DFT results

According to DFT-HSE06, RbCoF3 (Pm-3m) has a computed E_g of 5.12 eV.
According to AM05, iseite (Mn2Mo3O8) has a computed E_g of 0.54 eV.
According to G₀W₀@PBE, Ba5Ta4O15 (P-3m1) (on the r2SCAN structure) has a computed E_g of 4.92 eV. Measurements on Ba5Ta4O15 (P-3m1) find a band gap of 4.06 eV (undoped).
According to DFT-HSE06, tetragonal bismuthyl bromide (P4/nmm) has a computed E_g of 3.28 eV. Experimentally, it has a band gap of 2.7 eV (matlockite, approximate value).
According to r2SCANh, dipotassium sulfide (Fm-3m) has a computed E_g of 3.31 eV.
According to HSE06+D3, Ba4Ge3S9Cl2 (P63) has a computed E_g of 3.84 eV. Measurements on it find a band gap of 2.91 eV (hexagonal).
At the HSE06, changed by as much as spin-orbit coupling changes the semilocal one level, cubic BaF2 (Fm-3m) (on the r2SCAN structure) shows a computed E_g of 8.75 eV. When BaF2 (Fm-3m) is measured, the band gap is 10.5 eV.
At the PBE0 level, SnNb2O6 (C2/c) shows a computed E_g of 3.37 eV. In experiments on it, the optical gap is 2.33 eV (roughly, with about 2.45 eV in most powders from a flux, at an unstated temperature, by diffuse reflectance).